Computed values

Calculations on a Re-for-Y substitution in fergusonite NbYO4 (1 in 8) with r2SCAN+D3(BJ)-ATM yield a substitution energy E_sub of 10.47 eV.
With r2SCAN, we obtain for the (0001) surface of TiZn6 (R-3m) (20.7 Å film) an electronic DOS in a window of about ±0.2 eV centered on the Fermi energy of 0.448 states/eV per atom.
With r2SCAN, we obtain for As substituting for Se (site 1 of 3) in Hg4Zn2Se3Te3 (Pm) (1 in 6) a calculated energy of the lowest unoccupied state relative to the highest occupied state of 0.000 eV.
With LDA, we obtain for the (11-20) facet of LaAgPb intermetallic (P63mc) (9.7 Å film) a work function φ of 3.74 eV.
Calculations on a neutral Zn vacancy (site 1 of 3) in La2AgZn4Ge3 (lanthanum silver zinc germanide) (P-4m2) (30-atom cell) with r2SCAN yield an average nearest-neighbor outward relaxation at the defect site of -0.044 Å and a largest displacement of a host atom of 0.098 Å.
With WC, we obtain for TaFeCoGa intermetallic (F-43m) a magnetization M of 0.25 μ_B/atom.
Calculations on Sc2GaAl3N6 (scandium gallium aluminum nitride) (P3m1) with HSE06 yield a calculated width of the largest electronic gap close to EF of 2.252 eV and a calculated energy of the lowest unoccupied state relative to the highest occupied state of 2.252 eV.
With r2SCAN, we obtain for the (001) facet of Ti2NbCo3 intermetallic (Imma) (17.6 Å film) an electronic DOS in a window of about ±0.2 eV centered on the Fermi energy of 0.759 states/eV per atom.
Calculations on a Se-for-Cl substitution (site 2 of 2) in Ti2HgCl4 (titanium mercury chloride) (P-1) (1 in 16) with HSE06+D3(BJ) yield a total spin moment per cell of 1 μ_B and a highest spin moment of any atom of 1.377 μ_B.
Calculations on the (110) facet of Fe3Al5 intermetallic (P4/mmm) (4.1 Å film) with r2SCAN+SOC yield a surface energy of 1.55 J/m2.
With B3LYP, we obtain for a neutral Sb-on-P antisite (site 1 of 2) in Ga7P2Sb5 (Cm) (42-atom cell) a calculated width of the largest electronic gap close to EF of 0.229 eV and a calculated energy of the lowest unoccupied state relative to the highest occupied state of 0.229 eV.
Calculations on a Zn-for-W substitution in wolframite-type WMgO4 (1 in 4) with DD-r2SCANH (remark: doubtful) yield a calculated width of the largest electronic gap close to EF of 2.598 eV. In the lab, WMgO4 (P2/c) shows an optical gap of 4.17 eV (at an unstated temperature, by ultraviolet–visible spectroscopy, on a sample made by solid-state reaction).
Calculations on a Sc-for-La substitution in LTO NiLa2O4 (25% Sc) with r2SCAN (remark: doubtful: the result may have an error that comes from the set-up or the analysis) yield an average distance from the dopant site to its 8 nearest neighbors of 2.392 Å.
Calculations on a neutral Ga vacancy in Hf5Ga2C3 (hafnium gallium carbide) (C2/m) (30-atom cell, from the pure elements) with r2SCAN+D3(BJ) (remark: doubtful: it includes the strain energy of another functional's geometry) yield a formation energy of 3.12 eV.
Calculations on a Zn-for-Pd substitution (next to 11 Ag and 1 Pd) in Pd3Ag13 intermetallic (Amm2) (1 in 6) with r2SCAN+D3(BJ) yield an electronic DOS in a window of about ±0.4 eV centered on the Fermi energy of 0.261 states/eV per atom.
With r2SCAN+D3(BJ), we obtain for CsAgS3 (cesium silver sulfide) (C2/c) a me* of 0.47 m₀.
Calculations on the (0001) facet of RhPt2Ga2 intermetallic (P-3m1) (10.4 Å film) with PBEsol+DMFT yield a maximum dynamically screened moment of a d shell in the paramagnetic state of 0.050 μ_B, a largest unscreened (instantaneous) d-shell local moment of 1.162 μ_B and a QP mass enhancement of 1.055.
With HSE06, we obtain for the (110) surface of V5Cr3 (P4/mmm) (8.2 Å film) an electronic DOS in a window of about ±0.2 eV centered on the Fermi energy of 0.656 states/eV per atom.
Calculations on the (110) facet of PbZrF6 (lead zirconium fluoride) (Cmme) (12.5 Å film) with r2SCAN+rVV10 yield a surface energy of 0.52 J/m2.
Calculations on an In-for-Ag substitution in Sr7Ag3 intermetallic (P63mc) (1 in 12) with PBEsol yield an electronic DOS in a window of about ±0.4 eV centered on the Fermi energy of 0.900 states/eV per atom.
With r2SCAN+SOC, we obtain for the (100) facet of SrPdP (strontium palladium phosphide) (I41md) (8.4 Å film) a work function φ of 3.17 eV.
With HSE06, we obtain for a neutral Sb vacancy in ScZn2SbO6 (R3) (40-atom cell) a calculated width of the largest electronic gap close to EF of 2.109 eV, a calculated energy of the lowest unoccupied state relative to the highest occupied state of 0.724 eV, a total spin moment per cell of 5 μ_B and a highest spin moment of any atom of 0.801 μ_B.
Calculations on an Al-for-Ga substitution in MgAu2Ga intermetallic (P63/mmc) (1 in 8) with r2SCAN yield a cell length a of 4.383 Å, a length of lattice vector c of 8.675 Å, an average distance from the dopant site to its 6 nearest neighbors of 2.617 Å and a volume change per atom of -0.141 %.
With PBEsol, we obtain for a Se-for-Ti substitution in cubic TiSrO3 (Pm-3m) (1 in 8) (remark: doubtful: the cell's symmetry or starting geometry may have kept it from a lower structure) a calculated width of the largest electronic gap close to EF of 0.676 eV and a calculated energy of the lowest unoccupied state relative to the highest occupied state of 0.676 eV. Measurements on undoped TiSrO3 (Pm-3m) find a band gap of 3.2 eV (298 K).
With r2SCAN, we obtain for a neutral Nb vacancy in TiNb2Sb (titanium niobium antimonide) (P42/mmc) (32-atom cell, from the pure elements) a formation energy of 1.74 eV.
With MACE-MPA-0 (machine-learned potential), we obtain for BeZnTe2 (beryllium zinc telluride) (Cm) a formation energy of -0.43 eV/atom.
Calculations on the (010) facet of K4ThO4 (potassium thorium oxide) (C2/m) (7.5 Å film) with PBEsol yield a surface energy of 0.57 J/m2.
With HSE06, we obtain for a (100)-oriented ScSeS surface (P-1) (7.4 Å film) a calculated electronic band gap of 1.43 eV.
Calculations on Mn substituting for Zr (next to 4 Mo and 9 Zr) in Zr5Mo (P4/mmm) (1 in 20) with r2SCAN yield an electronic DOS in a window of about ±0.4 eV centered on the Fermi energy of 1.247 states/eV per atom, a spin polarisation near the Fermi level of 1.54 %, a total spin moment per cell of 1.301 μ_B and a highest spin moment of any atom of 3.757 μ_B.
With PBEsol, we obtain for the (110) surface of CaZnP (C2/m) (7.4 Å film) a valence band maximum below the vacuum level of 3.88 eV.
Calculations on the (001) surface of Ag6Al (I4/mmm) (13.5 Å film) with PBEsol yield a surface energy of 1.09 J/m2.
Calculations on LaY3LuP5 (Cm) with SCAN yield an electronic DOS in a window of about ±0.4 eV centered on the Fermi energy of 0.085 states/eV per atom.